Calculated properties

With DFT-r2SCAN, we obtain for magnesium manganese oxide (Mg7MnO8) (space group P4/mmm) (+1% uniaxial strain along [110]) a volume per atom of 9.5 Å³/atom. Calculations on NiO6SrTaY (space group F-43m) with DFT-PBEsol yield a volume per atom of 12.0 Å³/atom. With DFT-r2SCAN, we obtain for iron nickel gallium germanide (Fe4Ni2GaGe) (space group P-4m2) a volume per atom of 11.7 Å³/atom. Calculations on barium cadmium rhenium oxide (Ba2CdReO6) (space group Fm-3m) with AM05 yield a volume per atom of 14.5 Å³/atom. Calculations on copper zinc arsenide (CuZnAs) (space group P63mc) with WC yield a volume per atom of 17.6 Å³/atom. With DFT-HSE06, we obtain for gold gallium sulfide (AuGaS2) (space group P42/m) a volume per atom of 31.6 Å³/atom. With DFT-PBEsol, we obtain for Ni2RhAl3 (space group P3m1) a volume per atom of 13.0 Å³/atom. With DFT-PBEsol, we obtain for intermetallic Zr3TaV8 (space group R3m) a volume per atom of 15.6 Å³/atom. Calculations on intermetallic Cd6LaSc (space group P4/mmm) (+0.8% biaxial strain in the (001) plane) with DFT-PBEsol yield a volume per atom of 22.3 Å³/atom. With DFT-PBEsol, we obtain for KCuC2 (space group P4/mmm) a volume per atom of 21.9 Å³/atom. As measured, KCuC2 (P42/mmc) has a volume of 22.92 Å³/atom (diffraction). Calculations on tetragonal CsO4Re (space group I41/amd) (at 4 GPa) with PET-OMat-S (machine-learned potential) yield a volume per atom of 19.5 Å³/atom. Calculations on ordered Hg0.2Zn0.8S0.4Te0.6 (space group R3m) (+0.5% biaxial strain in the (0001) plane) with Stillinger-Weber (force field) yield a volume per atom of 25.8 Å³/atom.